{"formula": "Ba3Lu2O6", "sg": "I4/mmm", "case": "(101)-oriented surface, slab thickness = 12.6 Å", "xc": "WC", "CBM depth below vacuum [eV]": 1.0}
{"formula": "Ca2AlNbO6", "sg": "P21/c", "case": "(010) surface, 5.4 Å film", "xc": "HISS", "CBM depth below vacuum [eV]": 1.2}
{"formula": "GaAl2BN4", "sg": "I-4", "case": "(100)-oriented surface, slab thickness = 8.5 Å", "xc": "DFT-HSE06", "remark": "doubtful: a missing or small moment may come from starting with too little spin, or none", "CBM depth below vacuum [eV]": 5.7}
{"formula": "AlSb", "sg": "P42/mnm", "case": "(100) surface, 11.2 Å film", "xc": "optPBE-vdW", "CBM depth below vacuum [eV]": 4.8, "measured": "AlSb (zincblende, F-43m): electron affinity 3.65 eV"}
{"formula": "MgLa2O4", "sg": "Cmce", "case": "(110)-oriented surface, slab thickness = 10.0 Å", "xc": "WC", "CBM depth below vacuum [eV]": 1.1}
{"formula": "CsBi2F7", "sg": "Cmmm", "case": "(100)-oriented surface, slab thickness = 7.3 Å", "xc": "r2SCAN+SOC", "CBM depth below vacuum [eV]": 3.4}
{"formula": "InAl4P4As", "sg": "R3m", "case": "(11-20)-oriented surface, slab thickness = 7.9 Å", "xc": "LAK", "CBM depth below vacuum [eV]": 4.0}
{"formula": "BaZnP", "sg": "C2/m", "case": "(110)-oriented surface, slab thickness = 11.7 Å", "xc": "HSEsol+SOC", "remark": "doubtful: this k-mesh is coarse for a metal", "CBM depth below vacuum [eV]": 2.2}
{"formula": "CaHgBr2", "sg": "R-3m", "case": "(11-20)-oriented surface, slab thickness = 8.3 Å", "xc": "DFT-HSE06", "CBM depth below vacuum [eV]": 2.2}
{"formula": "SrSnS2", "sg": "Pmn21", "case": "(100)-oriented surface, slab thickness = 8.3 Å", "xc": "HLE17", "CBM depth below vacuum [eV]": 3.6}
{"formula": "ZrSe2", "sg": "P63mc", "case": "sheet, 3 layers", "xc": "HSE06+D3", "remark": "doubtful", "CBM depth below vacuum [eV]": 5.1, "measured": "ZrSe2 (P-3m1): electron affinity 5.02 eV ((001) face, photoemission threshold minus known band gap)"}
{"formula": "rutile hafnium(IV) oxide", "sg": "P42/mnm", "case": "(001)-oriented surface, slab thickness = 4.8 Å", "xc": "LAK", "CBM depth below vacuum [eV]": 2.2, "measured": "HfO2 (phase not stated): electron affinity 2.5 eV"}
{"formula": "Mn2NiO8", "sg": "P-3", "case": "sheet, 1 layer", "xc": "r2SCAN+rVV10", "CBM depth below vacuum [eV]": 7.0}
{"formula": "SrLaAsS", "sg": "R3m", "case": "(11-20)-oriented surface, slab thickness = 8.6 Å", "xc": "SCAN+rVV10", "CBM depth below vacuum [eV]": 2.6}
{"formula": "SrCu2Se2", "sg": "P-3m1", "case": "(11-20)-oriented surface, slab thickness = 8.2 Å", "xc": "DFT-PBEsol", "CBM depth below vacuum [eV]": 2.8}
{"formula": "Pb3SSe2", "sg": "P21/m", "case": "(100) surface, 14.8 Å film", "xc": "vdW-DF-C09", "CBM depth below vacuum [eV]": 4.0}
{"formula": "Ga3AlPAs3", "sg": "P3m1", "case": "(11-20)-oriented surface, slab thickness = 4.0 Å", "xc": "DFT-PBEsol", "CBM depth below vacuum [eV]": 3.8}
{"formula": "In5N2As2Sb", "sg": "R3m", "case": "(11-20)-oriented surface, slab thickness = 8.0 Å", "xc": "vdW-DF2", "CBM depth below vacuum [eV]": 4.8}
{"formula": "RbHgF2Br", "sg": "P21/m", "case": "(010)-oriented surface, slab thickness = 4.8 Å", "xc": "DFT-HSE06", "CBM depth below vacuum [eV]": 3.0}
{"formula": "Sr3Al2Sn4", "sg": "C2/m", "case": "(010) surface, 4.5 Å film", "xc": "DFT-r2SCAN", "CBM depth below vacuum [eV]": 3.5}
{"formula": "foordite (tin niobate)", "case": "(001)-oriented surface, slab thickness = 8.3 Å", "xc": "r2SCAN+D3(BJ)", "CBM depth below vacuum [eV]": 4.2}
{"formula": "MgZn3Te4", "sg": "P3m1", "case": "(11-20) surface, 4.3 Å film", "xc": "DFT-r2SCAN", "CBM depth below vacuum [eV]": 2.7}
{"formula": "LuHOSe", "sg": "P21/m", "case": "(010)-oriented surface, slab thickness = 7.8 Å", "xc": "WC", "CBM depth below vacuum [eV]": 2.4}
{"formula": "CsRbIn2O2", "sg": "Cm", "case": "(010) surface, 7.1 Å film", "xc": "DFT-HSE06", "remark": "doubtful: the cells may differ in a second way, such as a distortion that only some of them made, so their differences needn't come from the stated change", "CBM depth below vacuum [eV]": 2.0}
{"formula": "YHOSe", "sg": "P21/m", "case": "(100)-oriented surface, slab thickness = 15.4 Å", "xc": "DFT-HSE06", "CBM depth below vacuum [eV]": 2.6}
{"formula": "Cu2GeSSe2", "sg": "Cmc21", "case": "(100)-oriented surface, slab thickness = 17.3 Å", "xc": "r2SCAN+rVV10", "CBM depth below vacuum [eV]": 4.4}
{"formula": "scandium(III) bromide", "sg": "R-3", "case": "atomically thin sheet, layer count 3", "xc": "DFT (LDA)", "CBM depth below vacuum [eV]": 4.6}
{"formula": "NbS2H", "case": "atomically thin sheet", "xc": "DFT-r2SCAN", "CBM depth below vacuum [eV]": 4.4}
{"formula": "SrYSe2F", "sg": "P4/nmm", "case": "(101)-oriented surface, slab thickness = 7.8 Å", "xc": "DFT-PBEsol", "CBM depth below vacuum [eV]": 2.8}
{"formula": "CaOCl", "case": "neutral vacancy on the Cl sublattice in a sheet, 24-atom host supercell", "xc": "DFT-PBEsol", "remark": "doubtful", "CBM depth below vacuum [eV]": 5.6}
{"formula": "RuTlF6", "sg": "R-3m", "case": "(11-20)-oriented surface, slab thickness = 7.7 Å", "xc": "HISS", "CBM depth below vacuum [eV]": 6.2}
{"formula": "mercury(II) sulfide", "sg": "P42/mnm", "case": "(001)-oriented surface, slab thickness = 12.5 Å", "xc": "r2SCAN+D3(BJ)", "CBM depth below vacuum [eV]": 5.1}